In4AlP5 (indium aluminum phosphide) in #119
functional: GFN1-xTB (tight binding)
volume per atom: 25.4 Å³ per atom

PbHgSeTe in #8
functional: SevenNet-l3i5 (machine-learned potential)
volume per atom: 34.3 Å³ per atom

LuAl intermetallic in #221
functional: r2SCAN
volume per atom: 21.4 Å³ per atom

V2Se3 in R-3c
functional: PBEsol
remark: not the ground state; doubtful
volume per atom: 17.6 Å³ per atom

Rb2Sc2F4BrCl3 in I4mm
functional: PBEsol
volume per atom: 23.3 Å³ per atom

MgHg4STe4 in #119, at p = 4.5 GPa
functional: PET-OMat-S (machine-learned potential)
volume per atom: 31.1 Å³ per atom

Ca4Au intermetallic in #221
functional: HSE06
volume per atom: 39.9 Å³ per atom

Na2TlInBr4 (sodium thallium indium bromide) in #10, +1.5% [100] uniaxial strain
functional: PBEsol
volume per atom: 30.5 Å³ per atom

Ag3NbS2TeSe in Cm
functional: r2SCAN
volume per atom: 29.3 Å³ per atom

MgZr3N (magnesium zirconium nitride) in #47, at p = 8 GPa
functional: MACE-MPA-0 (machine-learned potential)
volume per atom: 17.8 Å³ per atom

YPd4Ag intermetallic in #216
functional: optB86b-vdW
volume per atom: 17.4 Å³ per atom

Ag2CuAsS4 in I-4
functional: PET-OMAD-S (machine-learned potential)
volume per atom: 20.3 Å³ per atom

IrPt intermetallic in #166
functional: vdW-DF3-opt1
volume per atom: 14.7 Å³ per atom

BaMgSiSn2 in I-4m2
functional: r2SCAN
volume per atom: 28.7 Å³ per atom

Ba3Be3As2PH3 in #146
functional: PET-OMAD-S (machine-learned potential)
volume per atom: 17.5 Å³ per atom

In3Ga4SbAs6 in #8
functional: HSEsol
volume per atom: 25.2 Å³ per atom

A15 Cr3Si
functional: OFR2
volume per atom: 11.1 Å³ per atom
experiment: volume 11.81 Å³/atom (diffraction)

Mo7Ir intermetallic in #139
functional: PBEsol
volume per atom: 15.2 Å³ per atom

Be3Zn2S5 in R3m
functional: PBEsol
volume per atom: 16.2 Å³ per atom

Ba2SiO4 in #139
functional: rigid-ion Morse (force field)
volume per atom: 14.2 Å³ per atom
experiment: Ba2SiO4 (Pnma): volume 15.84 Å³/atom (diffraction)

SrPbBrCl3 in #25
functional: AM05
volume per atom: 29.4 Å³ per atom

SrIn2 intermetallic in #141
functional: BLYP
volume per atom: 35.3 Å³ per atom

Ti6AlSi (titanium aluminum silicide) in #187
functional: PBEsol
volume per atom: 15.6 Å³ per atom

CaPt2P4 (calcium platinum phosphide) in #139
functional: HSE06
volume per atom: 18.7 Å³ per atom

Hf2W in I4/mmm
functional: r2SCAN
volume per atom: 19.9 Å³ per atom

Mg2SeTe in #122, under biaxial strain of -1.5% in the (100) plane
functional: PBEsol
volume per atom: 29.3 Å³ per atom

SrNbNO2 in #46
functional: PBEsol
volume per atom: 13.2 Å³ per atom

cubic CaZrF6 in #225
functional: r²SCAN+rVV10+SOC
volume per atom: 19.3 Å³ per atom

CsCl-type PdCu, under biaxial strain of -1% in the (111) plane
functional: PBEsol
volume per atom: 12.8 Å³ per atom
experiment: unstrained PdCu (Pm-3m): volume 13.34 Å³/atom (diffraction)

Zr4NiCu intermetallic in #97
functional: EAM (force field)
volume per atom: 17.9 Å³ per atom

PbGe3 (lead germanide) in #115
functional: r2SCAN
volume per atom: 27.1 Å³ per atom

Nb2RuMo intermetallic in #47
functional: LDA
volume per atom: 15.4 Å³ per atom